Simulation summary

monoclinic Sr2GeSe4 (P21/m) by RS-DDH -> calculated minimum direct band gap 2.651 eV [measured: Sr2GeSe4 (Ama2): band gap = 2.0 eV (optical)]
trigonal Li3CeBi2 (P-3m1), +1.5% biaxial strain in the (10-10) plane by PET-OMat-S (machine-learned potential) -> average volume per atom 24.7 A^3/atom [measured: unstrained Li3CeBi2 (P-3m1): volume = 23.63 Å³/atom (200 K, diffraction)]
monoclinic MgAgF4 (P21/c) by DFT (LDA) -> lowest q = 0 optical phonon frequency ν_opt (minus sign if imaginary) 50.83 cm-1
Na2SrSnBr6 (R3) by DFT-PBEsol -> me* 1.20 m_0
RbLi2SeCl (I4mm) by vdW-DF2 -> Hill shear modulus 11.52 GPa, VRH-averaged elastic modulus E 29.57 GPa, elastic stiffness constant C11 51.90 GPa, elastic stiffness constant C12 7.63 GPa, elastic stiffness constant C13 13.55 GPa
trigonal Al2NP (P3m1), -0.8% biaxial strain in the (11-20) plane by PET-OMat-S (machine-learned potential) (remark: without LO-TO splitting) -> ω_max(Γ) 639 cm-1
trigonal TiNbNi2Zn2 (P-3m1) by DFT-PBEsol (remark: without LO-TO splitting) -> ω_max(Γ) 319 cm-1
trigonal NbZrC (P3m1) by optB88-vdW (remark: doubtful: it includes the strain energy of another functional's geometry) -> formation energy from the elements -0.57 eV/atom